Computed values

When a neutral Se vacancy in palladium selenide Pd₃Se₂ in R32, rhombohedral (45-site supercell, μ_Pd at the Pd-rich limit) is calculated with hybrid DFT (HSE06) (remark: doubtful: it includes the strain energy of another functional's geometry), the formation energy is 1.58 eV.
When the yttrium bismuth telluride Y₄BiTe₃ in I4/mmm, tetragonal is calculated with r2SCAN+SOC, the density of states within about 0.2 eV of the Fermi level is 0.501 states/eV per atom.
We ran mBEEF on substitutional As on the Ge site in cubic antiperovskite Ca₃GeO in Pm3̄m, cubic (1 in every 8 substituted) and found that its calculated widest gap near the Fermi level is 0.463 eV and its calculated gap between filled and empty levels is 0.000 eV. Measurements on undoped Ca3GeO (Imma) find a band gap of 0.8 eV (powder, diffuse reflectance).
When substitutional Hf on the Y site in calcium yttrium oxide CaY₂O₄ in Cmcm, orthorhombic (1 in every 8 substituted) is calculated with DFT (r2SCAN), the lattice constant a is 3.277 Å, the lattice constant b is 10.91 Å, the lattice constant c is 10.82 Å, the mean distance from the doped site to its 6 nearest neighbours is 2.144 Å and the change in volume per atom is -1.997 %.
We ran SCAN on intermetallic Bi₂Pd in Fm3̄m, cubic and found that its density of states within about 0.4 eV of the Fermi level is 0.374 states/eV per atom.
When the (101) surface of Cs2TeCl4Br2 in I4/mmm (12.2 Å film) is calculated with TASK, the electron affinity is 2.82 eV.
We ran DFT-PBEsol on Cu₄Cd₂SiGeSe₄Te₄ in P1, triclinic and found that its volume is 24.9 Å³ per atom.
When the tantalum ruthenium aluminum carbide Ta₈RuAlC₆ in P6̄m2, hexagonal is calculated with DFT (LDA), the formation energy is -0.62 eV per atom.
When a neutral Y vacancy in Y4Si3 in I-43d (28-atom cell) is calculated with hybrid DFT (HSE06), the density of states within about 0.4 eV of the Fermi level is 0.374 states/eV per atom.
We ran HSE12s on the (11-20) surface of LaPdCuGa in R3m (6.5 Å film) and found that its calculated band gap is 0.00 eV.
We ran hybrid DFT (HSE06) on a sheet of InS and found that its calculated widest gap near the Fermi level is 2.592 eV and its calculated gap between filled and empty levels is 2.592 eV.
When Cd₂Zn₄S₂Te₃Se in C2, monoclinic is calculated with Stillinger-Weber (force field) (remark: doubtful: it relaxed to a cell whose proportions differ from the given one's by over 8%), the volume is 24.3 Å³ per atom.
We ran DFT (r2SCAN) on the (010) surface of cobalt nickel telluride CoNi₂Te₂ in Ibam, orthorhombic (20.7 Å slab) and found that its density of states within about 0.2 eV of the Fermi level is 0.630 states/eV per atom.
When the scandium hafnium zirconium nitride ScHf₂Zr₃N₆ in C2/m, monoclinic is calculated with r2SCAN+SOC, the density of states within about 0.4 eV of the Fermi level is 0.273 states/eV per atom.
We ran DFT (r2SCAN) on a neutral Mg vacancy in intermetallic MgZrPdZn in F4̄3m, cubic (32 atoms per supercell) and found that its density of states within about 0.4 eV of the Fermi level is 0.489 states/eV per atom.
We ran mBEEF on a neutral vanadium vacancy in niobium vanadium nitride Nb₃V₂N₅ in P6̄m2, hexagonal (40 atoms per supercell) and found that its density of states within about 0.4 eV of the Fermi level is 0.279 states/eV per atom, its spin polarisation near the Fermi level is 29.02 %, its net spin moment of the cell is 1.67 μB and its largest spin moment on one atom is 0.686 μB.